Calculated properties

AuCu3-type ThIn3 / r2SCAN meta-GGA / bulk modulus: 72 GPa
tetradymite-type Bi2Te2Se / r2SCAN+D4 / bulk modulus: 27 GPa; vs lab value: Bi2Te2Se (alloy, R-3m): bulk modulus = 38.3 GPa (synchrotron powder diffraction)
iron titanium oxide Fe9Ti7O24 in P1 / r2SCAN+U / bulk modulus: 189 GPa
zirconium indium antimonide Zr10In3Sb3 in P-62m / r2SCAN meta-GGA / bulk modulus: 110 GPa
Sc5P4S in I4/m / r2SCAN meta-GGA / bulk modulus: 104 GPa
Hf-Co-In compound Hf3Co2In3 in P-62m / DFT (PBEsol) / bulk modulus: 135 GPa
CsPt2Te3 in R-3m / r2SCAN+rVV10 / bulk modulus: 27 GPa
LiB6C in Amm2 / r2SCAN meta-GGA / bulk modulus: 203 GPa
chalcopyrite MgSnP2 / r2SCAN meta-GGA / bulk modulus: 63 GPa
ZrRhGe in Pnma / r2SCAN meta-GGA / bulk modulus: 178 GPa
scandium cobalt silicide ScCoSi in Pnma / r2SCAN meta-GGA / bulk modulus: 127 GPa
yttrium zirconium nitride Y2Zr2N3 in R-3m / DFT (PBEsol) / bulk modulus: 146 GPa
Co2HfGa in Fm-3m / r2SCAN meta-GGA / bulk modulus: 164 GPa
lithium samarium osmium oxide LiSm2OsO6 in P21/c / r2SCAN meta-GGA / bulk modulus: 132 GPa
Ga2Al4O9 in P-3c1 / r2SCAN meta-GGA / bulk modulus: 249 GPa
zirconium aluminum nitride Zr3Al2N in P4132 / r2SCAN meta-GGA / bulk modulus: 149 GPa